Computed values

## As2Ga3N (space group P3m1)
PET-MAD-S 1.6 (machine-learned potential) results
volume: 18.8 Å³ per atom

## Sr3ZrTi2O9 (space group P4/mmm), +2.4% biaxial strain in the (001) plane
DFT (PBE) results
strain along the (001) plane normal: -1.196 %

## CGeSi6 (space group Pm)
DFT (PBE) results
volume: 18.0 Å³ per atom

## LaO7ScSi2 (space group C2), at 16 GPa
PBE0 results
calculated bandgap: 7.67 eV

## gamma′-AlNi3 (space group Pm-3m), at 12 GPa
PET-OMat-S (machine-learned potential) results
volume: 10.6 Å³ per atom

## Tl6SiGeF14 (space group Cmmm)
r2SCAN meta-GGA results
remark: doubtful
harmonic mean of the directional hole effective masses: 1.191 mₑ

## Al2Bi5LaO12 (space group Cm)
r2SCAN meta-GGA results
crystal density: 7.877 g cm⁻³
average nearest-neighbor distance: 2.013 Å
cell parameter a: 11.70 Å
cell length b: 9.147 Å
c-axis length: 5.634 Å
interaxial angle β in the conventional cell: 90.90 degrees

## Hf2Si3C4Ge (space group R3m), -1.5% biaxial strain in the (0001) plane
rev-vdW-DF2 results
cell parameter a: 3.144 Å
c-axis length: 46.80 Å
crystal density: 6.987 g cm⁻³
average nearest-neighbor distance: 1.993 Å
smallest first-neighbour distance of hafnium: 2.057 Å
first-shell Hf bond distance (max.): 2.263 Å

## Na4LiBr5 (space group I4/mmm), +1% uniaxial strain along [001]
HSEsol results
calculated bandgap: 5.11 eV

## Al7CoTi4 (space group Imm2), -4.5% biaxial strain in the (001) plane
AM05 results
density of states N(E) averaged over approximately EF ± 0.4 eV: 0.546 states/eV per atom
elastic strain energy: 53.10 meV per atom
avg. in-plane stress (+ = tension): -13.94 GPa

## BaCr2O7Sb2 (space group C2)
r2SCAN meta-GGA results
maximum spin magnetic moment on a single atom: 2.710 Bohr magnetons

## AlInN10Sc8 (space group P4/m), +3% shear strain between [110] and [001]
DFT (PBEsol) results
remark: doubtful
conduction-band effective mass: 0.36 mₑ

## HfO6Ta2 (space group P-3m1)
DFT (PBE) results
density of states N(E) averaged over approximately EF ± 0.2 eV: 0.287 states/eV per atom

## O6PbSrTi2 (space group P4mm), +3% uniaxial strain along [110], other dimensions held
PET-OMAD-S+D3(BJ) (machine-learned potential) results
elastic strain energy: 10.11 meV per atom
σ (uniaxial, tension positive): 8.899 GPa

## Hg2Te3Zn (space group I-4m2)
DFT (PBEsol) results
remark: doubtful
isotropic shear modulus μ (Hill approximation): 15.97 GPa
Young's modulus (Voigt–Reuss–Hill average): 42.80 GPa
stiffness matrix element C11: 68.91 GPa
stiffness matrix element C12: 26.66 GPa
stiffness matrix element C13: 37.91 GPa
stiffness matrix element C33: 57.70 GPa

## W2Se3Te, sheet, +3% uniaxial strain in its plane, at right angles to a shortest lattice vector
DFT (PBEsol) results
cell parameter a: 3.309 Å
cell length b: 5.918 Å
average nearest-neighbor distance: 2.557 Å
thickness between the outermost atoms: 3.520 Å
smallest first-neighbour distance of tungsten: 2.526 Å
first-shell W bond distance (max.): 2.721 Å

## karelianite (O3V2), -1.2% uniaxial strain along [0001]
MACE-MPA-0 (machine-learned potential) results
remark: doubtful: it relaxed to a cell whose proportions differ from the given one's by over 8%
volume: 10.6 Å³ per atom
measured: unstrained O3V2 (R-3c): volume = 9.88 Å³/atom (diffraction)

## CdZnIn4O8 (space group F-43m), +0.75% uniaxial strain along [001]
r2SCAN meta-GGA results
remark: doubtful
harmonic mean of the directional hole effective masses: 2.696 mₑ

## Al2Sb5Sc2Y (space group R3m)
DFT (PBE) results
enthalpy of formation: -0.48 eV atom⁻¹

## C7Si (space group P-43m), +1.6% biaxial strain in the (001) plane
MEAM (force field) results
volume: 6.1 Å³ per atom

## OPb, 2D slab, +2% uniaxial strain along a shortest lattice vector, other dimensions held
r2SCAN meta-GGA results
EA: 1.87 eV

## AlAs6B5 (space group Amm2)
rev-vdW-DF2 results
volume: 19.4 Å³ per atom

## AlInNSb (space group Pm)
PBE+D3(BJ) results
enthalpy of formation: -0.13 eV atom⁻¹

## ReSSe (space group R3m)
PBE+D3(BJ) results
enthalpy of formation: -0.27 eV atom⁻¹